First-principles data

compound	symmetry	method	volume [Å³ per atom]	experiment
monoclinic Ba3 C5 F2 La2 O15	C2/m	DFT (r2SCAN)	13	volume 13.46 Å³/atom (diffraction)
RbBa2Os3O12	R-3m	DFT (r2SCAN)	14	-
cubic F6 Fr2 Hg1 Na1	Fm-3m	DFT (r2SCAN)	19	-
tetragonal Ca5 La1 Mg4	P4/mmm	DFT (r2SCAN)	33	-
ferroelectric NaNO2	-	DFT (r2SCAN)	13	volume 13.92 Å³/atom (diffraction)
trigonal Ba1 Ir1 O6 Te1	P312	DFT (r2SCAN)	16	-
monoclinic In2 Pt1 Sr2	C2/m	DFT (r2SCAN)	29	-
orthorhombic La1 N3 W1	Amm2	DFT (r2SCAN)	13	-
orthorhombic Li2 Mn3 O8 Sn1	Cmc21	r²SCAN+U	10	-
triclinic Lu1 Na1 P2 S6	P-1	DFT (r2SCAN)	22	volume 21.83 Å³/atom (298 K, diffraction)
VMn2Ni9	P4/mmm	DFT (r2SCAN)	11	-
Cs2ZnSiSe4	Fddd	r²SCAN+rVV10	33	-
tetragonal Ag2 Ga1 Mg3	P4/mmm	DFT (r2SCAN)	18	-
rhombohedral Co1 Ir1 Ni1 Rh1	R3m	DFT (r2SCAN)	13	-
HfSbS4	C2/m	r²SCAN+rVV10	23	-
trigonal Ca1 F6 Ga1 In1	P312	DFT (r2SCAN)	17	-